AgCuAl2S4 (space group I-42m), at 20 GPa by DFT-PBEsol => mean electron mass 0.49 m_e
CaFeO6Te (space group P312), uud spin arrangement by DFT-PBEsol => largest spin moment on one atom 1.683 μB
Ta5V3 (space group P4/mmm), (001) biaxial strain, ε = -1% by DFT (r2SCAN) => strain normal to the (001) plane 1.126 %
Cd3MgS2Te2 (space group Pmm2) by DFT-PBEsol (remark: without LO-TO splitting) => top optical phonon 320 cm-1
SnSiN2 (space group Ima2) by GW (G₀W₀@r2SCAN) => theoretical band gap 1.21 eV
SiTi (space group Cmmm), [001] axis strained uniaxially by +1.5% by DFT (r2SCAN) => density of states within about 0.2 eV of the Fermi level 0.511 states/eV per atom, mean Fermi velocity 4.608 10⁵ m/s, energy relative to the unstrained cell 1.994 meV/atom, uniaxial stress, positive in tension 2.895 GPa
In2NSc6 (space group Fm-3m) by TM => energy of formation -0.78 eV/atom
PdSi2Ti (space group P4/mmm), ε_biax = +2% in the (001) plane, all other strains zero by DFT-PBEsol => density of states within about 0.2 eV of the Fermi level 0.504 states/eV per atom, mean Fermi velocity 4.239 10⁵ m/s, energy relative to the unstrained cell 12.14 meV/atom, mean in-plane stress, positive in tension 6.590 GPa
InMnRh2 (space group P4/mmm) by MVS => density of states within about 0.2 eV of the Fermi level 0.388 states/eV per atom, mean Fermi velocity 4.830 10⁵ m/s, spin polarisation near the Fermi level 21.52 %, largest spin moment on one atom 4.125 μB
PtMn7 (space group P-6m2) by SevenNet-0 (machine-learned potential) => volume 11.6 Å³/atom
RuPt3Al4 (space group P4/mmm) by RPA@r2SCAN => energy of formation -0.94 eV/atom
AgBiNa2S4 (space group P4/n), ordered P-4 structure with 33% unlike-atom pairs by DFT (r2SCAN) => energy of formation -0.54 eV/atom
Cr4InNiSe8 (space group F-43m), uniaxially strained by +2.25% along [001], zero transverse strain by DFT (r2SCAN) => mean distance to the nearest neighbour 2.521 Å, shortest distance from In to its first shell of neighbours 2.579 Å, longest distance from In to its first shell of neighbours 2.579 Å
PdV5 (space group P4/mmm), (001) biaxial strain, ε = +1.6% by DFT (r2SCAN) => lattice constant a 3.049 Å, lattice constant c 8.888 Å, density 7.256 g/cm³, mean distance to the nearest neighbour 2.579 Å, shortest distance from V to its first shell of neighbours 2.541 Å, longest distance from V to its first shell of neighbours 3.049 Å
Se8SnTi2Zr (space group P2) by DFT (LDA) => density of states within about 0.4 eV of the Fermi level 0.315 states/eV per atom
CsCl-type AlNi by DFT (LDA) => volume 11.4 Å³/atom; vs experiment: volume 11.96 Å³/atom (diffraction)
Ba5LiZn4 (space group P4/mmm) by PET-MAD-S 1.6 (machine-learned potential) => bulk modulus 20 GPa
As2Ba2Ca2O (space group I4/mmm) by DFT (r2SCAN) => theoretical band gap 0.84 eV
Au3In4Sn (space group P4mm) by rev-vdW-DF2 (remark: doubtful: it includes the strain energy of another functional's geometry) => energy of formation -0.08 eV/atom
CoO2Pt (space group R-3m) by DFT (LDA) => volume 9.8 Å³/atom
La6Sb3PSe2 (space group C2/m) by hybrid DFT (HSE06) => density of states within about 0.4 eV of the Fermi level 0.287 states/eV per atom
Ti3Ru (space group Immm) by hybrid DFT (HSE06) (remark: doubtful: it includes the strain energy of another functional's geometry) => energy of formation -0.50 eV/atom
AlC2HfW2 (space group P63/mmc) by TASK => density of states within about 0.4 eV of the Fermi level 0.415 states/eV per atom
La3O (space group R-3c) by DFT (r2SCAN) => energy of formation -1.49 eV/atom